DFT results

DSH gives cubic KCaIrH₆ [F-43m] a calculated band gap of 6.2 eV.
OFR2 predicts that L12 NiAu₃ has a volume of 16 Å³ per atom.
evGW0@r²SCAN gives chalcopyrite ZnGeAs2 [I-42d] (-2% uniaxial strain along [100]) a calculated band gap of 1.2 eV. As measured, unstrained ZnGeAs2 (I-42d) has a band gap of 1.15 eV.
DFT (r2SCAN) predicts that Ag2CdGeSe2S2 [C2] has a density of 5.257 g/cm³, a mean distance to the nearest neighbour of 2.386 Å, a lattice constant a of 13.20 Å, a lattice constant b of 5.727 Å, a lattice constant c of 5.750 Å and a β of the conventional cell of 115.1 °.
DFT-PBEsol gives monoclinic MgGa₂Te₂Se₂ [C2] a bulk modulus of 33 GPa.
optB88-vdW predicts that Sr2IrRhN2 [Pmmm] has a density of states within about 0.2 eV of the Fermi level of 0.355 states/eV per atom.
DFT (r2SCAN) predicts that tetragonal BaSrTa₂N₂O₄ [I4mm] has a mean electron effective mass of 0.52 electron masses.
WC gives tetragonal BaAuSn₃ [I4mm] a density of states within about 0.4 eV of the Fermi level of 0.301 states/eV per atom.
DFT-PBEsol gives Rb2TaCl6 [Fm-3m] a formation energy of -1.7 eV per atom. Experimentally, Rb2TaCl6 (phase not stated) has a formation enthalpy of -1669 kJ/mol (single crystal, 298 K).
r²SCAN+D3(BJ) predicts that rhombohedral Ca₃Sb₂S₄Te₂ [R-3m] (-0.75% isotropic strain within the (0001) plane) has a calculated band gap of 1.4 eV.
DFT-PBEsol gives tetragonal GaAl₄N₅ [I-4] a shear modulus (Hill average) of 115.7 GPa, a Young's modulus (Hill average) of 290.6 GPa, an elastic constant C11 of 321.9 GPa, an elastic constant C12 of 116.4 GPa, an elastic constant C13 of 155.3 GPa and an elastic constant C33 of 283.5 GPa.
DFT (r2SCAN) predicts that CdHg2ZnTe4 [P-4m2] (+1% biaxial strain in the (110) plane) has a lowest optical phonon at the zone centre (negative if imaginary) of 22.28 cm⁻¹.
WC predicts that tetragonal NiCoGa₂ [P4/mmm] has a density of states within about 0.2 eV of the Fermi level of 0.477 states/eV per atom and a mean Fermi velocity of 4.343 10⁵ m/s.
DFT-PBEsol gives orthorhombic AuCu₄Sn₃ [Pmm2] a formation energy of 0.0 eV per atom.
DFT (r2SCAN) predicts that rhombohedral CsYTe₂ [R3m] has a density of 4.957 g/cm³, a mean distance to the nearest neighbour of 3.289 Å, a lattice constant a of 4.529 Å, a lattice constant c of 26.99 Å and a mean distance from the Y site to its 6 nearest neighbours of 3.121 Å.
DFT-PBEsol predicts that YPtSn [P63mc] has a lowest optical phonon at the zone centre (negative if imaginary) of 56.07 cm⁻¹.
DFT (r2SCAN) predicts that rhombohedral Cd₂Hg₂ZnS₅ [R3m] (-0.75% isotropic strain within the (0001) plane) (remark: without LO-TO splitting) has a highest zone-center phonon frequency of 326 cm⁻¹.
hybrid DFT (HSE06) predicts that WIr2Ni [I4/mmm] has a density of states within about 0.2 eV of the Fermi level of 0.540 states/eV per atom and a mean Fermi velocity of 4.957 10⁵ m/s.
PET-MAD-S 1.6 (machine-learned potential) gives tetragonal Hg₄SSe₂Te [P-4m2] a formation energy of -0.2 eV per atom.
SCAN+rVV10 gives trigonal RbNaCdF₆ [P312] (shear strain of +4.5% between the [11-20] and [0001] directions) a calculated band gap of 0.0 eV.
DFT-PBEsol predicts that trigonal Ba₃Mg₂Cu₂Bi₄ [P-3m1] has a shear modulus (Hill average) of 24.52 GPa, a Young's modulus (Hill average) of 60.88 GPa, an elastic constant C11 of 76.47 GPa, an elastic constant C12 of 26.75 GPa, an elastic constant C13 of 23.22 GPa and an elastic constant C33 of 57.98 GPa.
hybrid DFT (HSE06) gives orthorhombic PdSn₂ [Pnnm] a formation energy of -0.4 eV per atom. Experimentally, PdSn2 (I41/acd) has a formation enthalpy of -0.518 eV per atom (at 300 K, by direct drop calorimetry).
HSE03 gives orthorhombic Sn₂GePb₅ [Cmm2] (+2% isotropic strain within the (001) plane) a density of states within about 0.2 eV of the Fermi level of 0.170 states/eV per atom, an energy relative to the unstrained cell of 4.249 meV/atom and a mean in-plane stress, positive in tension of 0.859 GPa.
WC predicts that hexagonal V₄AuCuC₂ [P-6m2] has a volume of 12 Å³ per atom.